{"formula": "HgCaF4", "sg": "P4/mmm", "case": "SL with (m, n) = (1, 1)", "xc": "r2SCAN", "mean lattice thermal conductivity at 300 K [W/(m K)]": 3.270, "lattice thermal conductivity across the c axis at 300 K [W/(m K)]": 3.471, "lattice thermal conductivity along the c axis at 300 K [W/(m K)]": 2.868, "mean lattice thermal conductivity at 300 K with a single isotope of each element [W/(m K)]": 3.274}
{"formula": "Cd3BeSe4", "sg": "P-43m", "xc": "PET-OMat-S+D3(BJ) (machine-learned potential)", "mean lattice thermal conductivity at 300 K [W/(m K)]": 4.912, "mean lattice thermal conductivity at 300 K with a single isotope of each element [W/(m K)]": 5.043}
{"formula": "zincblende CdSe", "sg": "F-43m", "case": "uniaxial strain ε = -1.6% along [111]", "xc": "r2SCAN", "mean lattice thermal conductivity at 300 K [W/(m K)]": 8.396, "lattice thermal conductivity across the c axis at 300 K [W/(m K)]": 8.426, "lattice thermal conductivity along the c axis at 300 K [W/(m K)]": 8.335, "mean lattice thermal conductivity at 300 K with a single isotope of each element [W/(m K)]": 8.710, "experiment": "unstrained CdSe (hexagonal, point group 6mm, P63mc): thermal conductivity = 6.2 W/(m K) (single crystal, in the basal plane, 293 K), thermal conductivity = 6.9 W/(m K) (single crystal, along c, 293 K); unstrained CdSe (wurtzite, P63mc): thermal conductivity = 6.2 W/(m K) (single crystal)"}
{"formula": "2H-CuScO2", "xc": "PBEsol", "remark": "doubtful: two programs disagree under PBEsol", "mean lattice thermal conductivity at 300 K [W/(m K)]": 18.96, "lattice thermal conductivity across the c axis at 300 K [W/(m K)]": 16.68, "lattice thermal conductivity along the c axis at 300 K [W/(m K)]": 23.52, "mean lattice thermal conductivity at 300 K with a single isotope of each element [W/(m K)]": 19.35}
{"formula": "B4AsP3", "sg": "P6_3mc", "xc": "PET-MAD-S 1.6 (machine-learned potential)", "mean lattice thermal conductivity at 300 K [W/(m K)]": 260.8, "lattice thermal conductivity across the c axis at 300 K [W/(m K)]": 268.1, "lattice thermal conductivity along the c axis at 300 K [W/(m K)]": 246.2, "mean lattice thermal conductivity at 300 K with a single isotope of each element [W/(m K)]": 271.8}
{"formula": "Al6GaBN8", "sg": "F-43m", "case": "at 4.5 GPa", "xc": "PET-MAD-S 1.6 (machine-learned potential)", "mean lattice thermal conductivity at 300 K [W/(m K)]": 54.15, "mean lattice thermal conductivity at 300 K with a single isotope of each element [W/(m K)]": 55.86}
{"formula": "GeSi5N8", "sg": "F-43m", "case": "at 2 GPa", "xc": "PET-OMAD-S (machine-learned potential)", "mean lattice thermal conductivity at 300 K [W/(m K)]": 84.54, "mean lattice thermal conductivity at 300 K with a single isotope of each element [W/(m K)]": 91.25}
{"formula": "Hg4ZnSe5", "sg": "I-4m2", "xc": "PBEsol", "remark": "doubtful", "mean lattice thermal conductivity at 300 K [W/(m K)]": 1.046, "lattice thermal conductivity across the c axis at 300 K [W/(m K)]": 1.158, "mean lattice thermal conductivity at 300 K with a single isotope of each element [W/(m K)]": 1.051}
{"formula": "AlGaP2", "sg": "I-42d", "xc": "PET-OMAD-S (machine-learned potential)", "mean lattice thermal conductivity at 300 K [W/(m K)]": 38.79, "lattice thermal conductivity across the c axis at 300 K [W/(m K)]": 39.71, "lattice thermal conductivity along the c axis at 300 K [W/(m K)]": 36.95, "mean lattice thermal conductivity at 300 K with a single isotope of each element [W/(m K)]": 39.36}
{"formula": "Mg4ZnO5", "sg": "Immm", "case": "at 2 GPa", "xc": "PET-OMAD-S (machine-learned potential)", "mean lattice thermal conductivity at 300 K [W/(m K)]": 17.36, "mean lattice thermal conductivity at 300 K with a single isotope of each element [W/(m K)]": 18.13}
{"formula": "Ge3Si", "sg": "R-3m", "xc": "PET-OMat-S (machine-learned potential)", "mean lattice thermal conductivity at 300 K [W/(m K)]": 36.76, "lattice thermal conductivity across the c axis at 300 K [W/(m K)]": 41.78, "lattice thermal conductivity along the c axis at 300 K [W/(m K)]": 26.71, "mean lattice thermal conductivity at 300 K with a single isotope of each element [W/(m K)]": 40.94}
{"formula": "CuAu-ordered Ga2AsP", "sg": "P-4m2", "xc": "PET-OMAD-S (machine-learned potential)", "mean lattice thermal conductivity at 300 K [W/(m K)]": 31.90, "lattice thermal conductivity across the c axis at 300 K [W/(m K)]": 33.52, "lattice thermal conductivity along the c axis at 300 K [W/(m K)]": 28.67, "mean lattice thermal conductivity at 300 K with a single isotope of each element [W/(m K)]": 32.53, "experiment": "GaP0.5As0.5 (alloy, F-43m): thermal conductivity = 0.14 W/(cm K) (polycrystal, 273 K, Te-, Se- or Si-doped, n = 2-4e18 cm-3)"}
{"formula": "Ga2Al3N5", "sg": "R3m", "case": "-3.6% biaxial strain in the (0001) plane", "xc": "PET-OMAD-S (machine-learned potential)", "mean lattice thermal conductivity at 300 K [W/(m K)]": 141.3, "lattice thermal conductivity across the c axis at 300 K [W/(m K)]": 169.9, "mean lattice thermal conductivity at 300 K with a single isotope of each element [W/(m K)]": 152.4}
{"formula": "HfSnO3", "sg": "R3m", "xc": "r2SCAN", "mean lattice thermal conductivity at 300 K [W/(m K)]": 6.406, "lattice thermal conductivity across the c axis at 300 K [W/(m K)]": 6.960, "lattice thermal conductivity along the c axis at 300 K [W/(m K)]": 5.298, "mean lattice thermal conductivity at 300 K with a single isotope of each element [W/(m K)]": 6.473}
{"formula": "15R-ZnS", "sg": "R3m", "xc": "r2SCAN", "mean lattice thermal conductivity at 300 K [W/(m K)]": 31.69, "lattice thermal conductivity across the c axis at 300 K [W/(m K)]": 32.27, "mean lattice thermal conductivity at 300 K with a single isotope of each element [W/(m K)]": 35.15, "experiment": "ZnS (F-43m): thermal conductivity = 27 W/(m K) (300 K); ZnS (wurtzite, P63mc): thermal conductivity = 27 W/(m K) (in the basal plane)"}
{"formula": "Li2KP", "sg": "Pmmn", "xc": "PET-OMAD-S+D3(BJ) (machine-learned potential)", "remark": "doubtful", "mean lattice thermal conductivity at 300 K [W/(m K)]": 2.387, "mean lattice thermal conductivity at 300 K with a single isotope of each element [W/(m K)]": 2.419}
{"formula": "Mg2Cd3S5", "sg": "R3m", "xc": "PET-MAD-S 1.6 (machine-learned potential)", "mean lattice thermal conductivity at 300 K [W/(m K)]": 8.084, "lattice thermal conductivity across the c axis at 300 K [W/(m K)]": 9.820, "lattice thermal conductivity along the c axis at 300 K [W/(m K)]": 4.612, "mean lattice thermal conductivity at 300 K with a single isotope of each element [W/(m K)]": 8.370}
{"formula": "Zn2MgSSe2", "sg": "I-4m2", "case": "biaxial ε_∥ = +3%, (100) plane", "xc": "PET-OMAD-S (machine-learned potential)", "mean lattice thermal conductivity at 300 K [W/(m K)]": 10.68, "lattice thermal conductivity across the c axis at 300 K [W/(m K)]": 12.12, "mean lattice thermal conductivity at 300 K with a single isotope of each element [W/(m K)]": 11.08}
{"formula": "Zn5S2Se3", "sg": "Imm2", "xc": "PET-MAD-S 1.6 (machine-learned potential)", "mean lattice thermal conductivity at 300 K [W/(m K)]": 16.24, "mean lattice thermal conductivity at 300 K with a single isotope of each element [W/(m K)]": 17.00}
{"formula": "AlGaN2", "sg": "P4/nmm", "case": "at 2 GPa", "xc": "PET-OMat-S (machine-learned potential)", "mean lattice thermal conductivity at 300 K [W/(m K)]": 14.14, "lattice thermal conductivity across the c axis at 300 K [W/(m K)]": 15.06, "lattice thermal conductivity along the c axis at 300 K [W/(m K)]": 12.31, "mean lattice thermal conductivity at 300 K with a single isotope of each element [W/(m K)]": 14.21}
{"formula": "MgCdS2", "sg": "R3m", "xc": "PET-MAD-S 1.6+D3(BJ) (machine-learned potential)", "mean lattice thermal conductivity at 300 K [W/(m K)]": 12.58, "lattice thermal conductivity across the c axis at 300 K [W/(m K)]": 14.18, "lattice thermal conductivity along the c axis at 300 K [W/(m K)]": 9.378, "mean lattice thermal conductivity at 300 K with a single isotope of each element [W/(m K)]": 13.05}
{"formula": "SnZnCu2S4", "sg": "I-42m", "xc": "r2SCAN", "mean lattice thermal conductivity at 300 K [W/(m K)]": 9.805, "lattice thermal conductivity across the c axis at 300 K [W/(m K)]": 10.04, "lattice thermal conductivity along the c axis at 300 K [W/(m K)]": 9.331, "mean lattice thermal conductivity at 300 K with a single isotope of each element [W/(m K)]": 9.933, "experiment": "thermal conductivity = 3 W/(m K) (300 K, measured total conductivity of a poor electrical conductor)"}
{"formula": "Zn4MgSSe4", "sg": "R3m", "xc": "r2SCAN", "remark": "doubtful", "mean lattice thermal conductivity at 300 K [W/(m K)]": 12.15, "lattice thermal conductivity across the c axis at 300 K [W/(m K)]": 13.32, "lattice thermal conductivity along the c axis at 300 K [W/(m K)]": 9.806, "mean lattice thermal conductivity at 300 K with a single isotope of each element [W/(m K)]": 12.74}
{"formula": "AlSe", "sg": "R3m", "xc": "PET-MAD-S 1.6+D3(BJ) (machine-learned potential)", "mean lattice thermal conductivity at 300 K [W/(m K)]": 26.45, "lattice thermal conductivity across the c axis at 300 K [W/(m K)]": 38.45, "lattice thermal conductivity along the c axis at 300 K [W/(m K)]": 2.458, "mean lattice thermal conductivity at 300 K with a single isotope of each element [W/(m K)]": 29.58}